With DFT-PBE, we obtain for zinc-blende InP (F-43m) (+2.4% uniaxial strain along [110]) a volume of 26.7 Å³ per atom. In experiments on unstrained InP (F-43m), the volume is 25.27 Å³/atom (diffraction).
With SevenNet-l3i5 (machine-learned potential), we obtain for LuInO3 (R-3c, rhombohedral) a volume of 14.1 Å³ per atom.
Calculations on zinc-blende CdSe with PET-MAD-S 1.6 (machine-learned potential) yield a volume of 28.9 Å³ per atom. In experiments on CdSe (P63mc), the volume is 28.05 Å³/atom (diffraction).
With DFT (LDA), we obtain for AlH3 (R-3c, rhombohedral) (+2% biaxial strain parallel to (10-10)) a volume of 8.0 Å³ per atom. Experimentally, unstrained AlH3 (Pnnm) has a volume of 9.52 Å³/atom (293 K, diffraction).